Calculations on AuCuBr6 (P3) with r2SCAN yield a ΔEf of -0.3 eV atom⁻¹.
Calculations on Ti2O (P42/mnm) (on the lattice of Zr2O) with PBEsol yield a C33 of 68.43 GPa, a C44 of 31.64 GPa, a Poisson's ratio (Hill) of 0.154, a longitudinal wave speed cL in a polycrystal of 4.320 km s⁻¹, a shear sound speed (polycrystalline) of 2.762 km s⁻¹ and a Debye characteristic temperature from elastic data of 361.7 K.
Calculations on Zn3STe2 (C222) with Stillinger-Weber (force field) (remark: doubtful: it relaxed to a cell whose proportions differ from the given one's by over 8%) yield a bulk modulus B of 99 GPa.
With optB88-vdW, we obtain for Rb2MoOCl5 (I4mm) a largest on-site spin moment of 0.808 μ_B.
Calculations on In3BP4 (Imm2) (-1.2% biaxial strain in the (001) plane) with r2SCAN yield a V/N of 23 Å^3/atom.
Calculations on Sn2GeS6 (R-3) (at 1 GPa) with rev-vdW-DF2 yield an electron band mass of 0.36 m₀.
Calculations on AgTlGeF6 (F-43m) (on the lattice of NaTlGeF6) with PBEsol yield an arithmetic mean of the Voigt and Reuss shear moduli of 8.24 GPa, an aggregate Young's modulus Y (VRH) of 23.79 GPa, a C11 of 112.7 GPa, a C12 of 48.23 GPa and a C44 of 1.62 GPa.
Calculations on BaCr2O5 (Pmmn) (+1.5% uniaxial strain along [001]) with HSE06 yield a calculated band gap of 2.8 eV.
Calculations on C10F4N4S4 (P21/c) (on the lattice of C10H4N4S4) with r2SCAN yield an electron band mass of 2.63 m₀.
Calculations on HfZrAsP (P-6m2) with PBEsol yield a bulk modulus B of 143 GPa.
With PET-OMat-S (machine-learned potential), we obtain for YFeIn (C2/m) (remark: without LO-TO splitting) a highest Γ-point phonon frequency of 260 cm-1.
Calculations on MgHgSe2 (C2/m) with r2SCAN yield an average nearest-neighbor distance at the 6-coordinate Hg site of 2.863 angstrom.
Calculations on Zr4RhCo3 (P4/mmm) with MACE-MPA-0 (machine-learned potential) (remark: without LO-TO splitting) yield a highest Γ-point phonon frequency of 196 cm-1.
With GAM, we obtain for CrIr (P4/mmm) (remark: doubtful: a missing or small moment may come from starting with too little spin, or none) a V/N of 13 Å^3/atom.
Calculations on Rb2Ag2ZrSe4 (C222) with PET-MAD-S 1.6 (machine-learned potential) yield a V/N of 30 Å^3/atom.
Calculations on NaSbTe2 (Amm2) (P1 order with 50% unlike pairs) with PET-OMat-S (machine-learned potential) yield a shear sound speed (polycrystalline) of 1.766 km s⁻¹ and a Debye characteristic temperature from elastic data of 182.8 K.
With r2SCAN-L, we obtain for CuVO3 (Im-3) (+1.6% biaxial strain in the (111) plane, other dimensions held) a density of states within about 0.4 eV of the Fermi energy of 0.590 states/eV per atom.
Calculations on Sr3Pd (P6322) with r2SCAN (remark: doubtful: the average over energy may be far from the value at the Fermi level itself, and can even change the other way) yield a density of states within about 0.2 eV of the Fermi energy of 0.583 states/eV per atom.
Calculations on PtGe (P63/mmc) with r2SCAN yield a V/N of 17 Å^3/atom. In experiments on PtGe (Pnma), the volume is 16.14 Å³/atom (diffraction).
Calculations on Y6AsP4Bi (C2/m) (+0.8% uniaxial strain along [001]) with HSE06 yield a density of states within about 0.4 eV of the Fermi energy of 0.080 states/eV per atom.
With r2SCAN+D3(BJ), we obtain for SiP2O6F2 (P-3) a V/N of 11 Å^3/atom.
With r2SCAN, we obtain for CClF3 (Cmc21) (at 3 GPa) a calculated minimum direct energy gap of 7.209 eV.
Calculations on Li9BiSb2 (Immm) (+1.5% biaxial strain in the (001) plane, other dimensions held) with LDA (remark: doubtful) yield an electron band mass of 0.37 m₀.
Calculations on Ca2Ni2O5 (P4/mmm) with HSEsol yield a V/N of 11 Å^3/atom.
Calculations on 2H-AgAlO2 with LDA yield a median photon energy hν for optical transitions of 4.867 eV.
Calculations on NiTa2Cl12 (P-1) (-1.2% uniaxial strain along [100]) with HSE06 (remark: doubtful) yield a hole effective mass (harmonic mean over directions) of 1.285 m₀.
With MACE-MPA-0 (machine-learned potential), we obtain for CaSO (Imm2) (remark: doubtful: it relaxed to a cell whose proportions differ from the given one's by over 8%) a min. optical phonon freq. at Γ (imag. as negative) of -37.53 cm-1.
Calculations on Ag2HgSnS2Se2 (Cm) with HSE06 (remark: doubtful: it includes the strain energy of another functional's geometry) yield an energy difference ΔE with respect to the Fmm2 ordered configuration of -0.788 meV/atom.
With PBEsol, we obtain for MnCo (Pm-3m) (+3% uniaxial strain along [001]) a magnetization M of 2.0 μ_B/atom.
With r2SCAN+SOC, we obtain for UAu2Ge2 (I4/mmm) (remark: not the ground state) a magnetization M of 0.6 μ_B/atom.
Calculations on TaVIr10 (Imm2) (+2.4% biaxial strain in the (001) plane) with r2SCAN yield a V/N of 15 Å^3/atom.
With PBEsol, we obtain for Fe4AuGeC2 (P-6m2) a shear sound speed (polycrystalline) of 2.468 km s⁻¹ and a Debye characteristic temperature from elastic data of 375.5 K.